First-principles data

hexagonal Hf3Ta2WN6 in P-6, +2.4% uniaxial strain along [1-100] by DFT (PBE) => mean atomic volume 12 A^3/atom
PdNiIn3 in P3m1, +1.5% uniaxial strain along [11-20] by MACE-MPA-0 (machine-learned potential) => mean atomic volume 20 A^3/atom
hexagonal PbSe in P63/mmc by DFT (PBE) => mean atomic volume 37 A^3/atom; vs expt.: PbSe (Fm-3m): volume 28.71 Å³/atom (diffraction)
CoI2 in P-3m1, at 0.5 GPa by rev-vdW-DF2 => mean atomic volume 26 A^3/atom
PbTiO3 in P4mm by DFT-LDA => mean atomic volume 12 A^3/atom; vs expt.: volume 12.68 Å³/atom (298 K, diffraction)
L12 Pd3Fe by PET-OMat-S (machine-learned potential) => mean atomic volume 15 A^3/atom
CsCl-type CoTi by EAM (force field) => mean atomic volume 14 A^3/atom
CdZnSe2 in R3m by PET-MAD-S 1.6 (machine-learned potential) => mean atomic volume 26 A^3/atom
B1 ZnO by DFT-LDA => mean atomic volume 9 A^3/atom; vs expt.: ZnO (P63mc): volume 11.90 Å³/atom (293 K, diffraction)
PbTi2SnO6 in P4/mmm, at 3 GPa by r2SCAN meta-GGA => mean atomic volume 12 A^3/atom
trigonal Sn7Ge3Si2 in P3m1, -0.8% uniaxial strain along [1-100] by DFT (PBE) => mean atomic volume 30 A^3/atom
monoclinic ZrGe3Si2N8 in C2, -1.5% biaxial strain in the (001) plane by PET-OMAD-S (machine-learned potential) => mean atomic volume 11 A^3/atom
hexagonal NbMo2ReS8 in P-6m2, -1.6% biaxial strain in the (0001) plane by PBE+D3(BJ) => mean atomic volume 17 A^3/atom
trigonal As3Se2S in P-3m1, at 10 GPa by PBE+D3(BJ) => mean atomic volume 18 A^3/atom
rutile-type SiO2 by SevenNet-l3i5 (machine-learned potential) => mean atomic volume 8 A^3/atom; vs expt.: volume 7.77 Å³/atom (300 K, diffraction)
tetragonal Ge5S4Se in I4/mmm by PET-OMat-S (machine-learned potential) => mean atomic volume 21 A^3/atom
argutite (GeO2) by DFT (PBEsol) => mean atomic volume 9 A^3/atom; vs expt.: volume 9.23 Å³/atom (diffraction)
trigonal Ti3Mo3Al2C4 in P-3m1, at 8 GPa by r2SCAN meta-GGA => mean atomic volume 12 A^3/atom
trigonal SnSi2CGe2 in P3m1, -1% biaxial strain in the (0001) plane by PET-MAD-S 1.6+D3(BJ) (machine-learned potential) => mean atomic volume 19 A^3/atom
orthorhombic RuCuAl4 in Cmmm by SevenNet-l3i5 (machine-learned potential) => mean atomic volume 14 A^3/atom
MgGa2S2Se2 in C2 by DFT (PBEsol) => mean atomic volume 23 A^3/atom
cubic CoSbS in P213, -2.4% biaxial strain in the (001) plane by DFT (PBEsol) => mean atomic volume 15 A^3/atom; vs expt.: unstrained CoSbS (Pmn21): volume 17.15 Å³/atom (diffraction)
rhombohedral ZnLa2TiO6 in R-3 by PET-OMat-S (machine-learned potential) => mean atomic volume 13 A^3/atom; vs expt.: ZnLa2TiO6 (P21/c): volume 12.33 Å³/atom (diffraction)
orthorhombic Au3Bi in Pmmn by r2SCAN meta-GGA => mean atomic volume 21 A^3/atom
tetragonal VNbO4 in I-4m2, +0.5% biaxial strain in the (001) plane by DFT (PBEsol) => mean atomic volume 12 A^3/atom
orthorhombic AlB3As4 in Pmm2, at 1 GPa by PBE+D3(BJ) => mean atomic volume 18 A^3/atom
orthorhombic TiV2NbO8 in Cmmm, -1.2% biaxial strain in the (100) plane by MACE-MPA-0 (machine-learned potential) => mean atomic volume 11 A^3/atom
rhombohedral TiRuO3 in R3c, at 10 GPa by DFT (PBEsol) => mean atomic volume 10 A^3/atom
monoclinic Zn4Se3O in Cm by MACE-MPA-0 (machine-learned potential) => mean atomic volume 20 A^3/atom
monoclinic Ti2Nb3N5 in C2/m, +1% uniaxial strain along [100] by DFT (PBEsol) => mean atomic volume 10 A^3/atom
cubic NiAg in Pm-3m by DFT (PBEsol) => mean atomic volume 13 A^3/atom
hexagonal HoSmCr8Si2 in P6/mmm by DFT (PBE) => mean atomic volume 15 A^3/atom